Computed values

CsMgZn₃P₃ in Pmm2 was studied in PBEsol (remark: without LO-TO splitting), where its ω_max(Γ) equals 380 cm-1.

Within SG4, WAl₂Cu in P4/mmm (remark: doubtful) is found to have a mean carrier speed at the Fermi energy of 5.866 10⁵ m/s.

Within PBEsol, BeCdGe2As4 in I-4 is found to have a volume per atom of 22 Å³ per atom.

ullmannite-type IrBiSe (keeping the IrBiS lattice) was studied in HSE06, where its calculated energy gap equals 1.4 eV.

Within HSE06, In₂AlAsSb₂ in I-4m2 is found to have a calculated energy gap of 0.7 eV.

MgZnPbSnS₄ in P2/m was studied in r²SCAN, where its lattice parameter along the a axis equals 6.724 Å, its cell length b equals 3.870 Å, its lattice constant c equals 6.887 Å, its D_calc equals 5.332 g/cm3, its mean NN distance equals 2.688 Å and its β (conventional cell) equals 109.1 deg.

Within rVV10, Lu₃ScC₂F₄ in Cm (remark: doubtful) is found to have a direction-averaged hole mass mh (harmonic mean) of 0.855 m₀.

Ir₂CoAl₄ in R-3m was studied in HSE06 (remark: without LO-TO splitting), where its ω_max(Γ) equals 374 cm-1.

PbLa₂SnO₆ in R3 was studied in MACE-MPA-0 (machine-learned potential), where its lowest zone-center optical phonon frequency (negative if imaginary) equals 80.29 cm-1.

Within PBEsol, In₄AlP₃N₂ in Cm is found to have an aggregate compressional wave velocity VP of 5.317 km/s, a vt (polycrystal) of 2.800 km/s and an elastic Debye temperature θD of 344.3 K.

As measured, unstrained Ta3AlC2 (P63/mmc) has a volume of 13.32 Å³/atom (293 K, diffraction). Ta₃AlC₂ MAX phase (uniaxially strained by +1% along [1-100]) was studied in PBEsol, where its volume per atom equals 13 Å³ per atom.

Within HSE06, Rh₃NiGa₂ in P-3m1 is found to have a lowest zone-center optical phonon frequency (negative if imaginary) of 149.7 cm-1.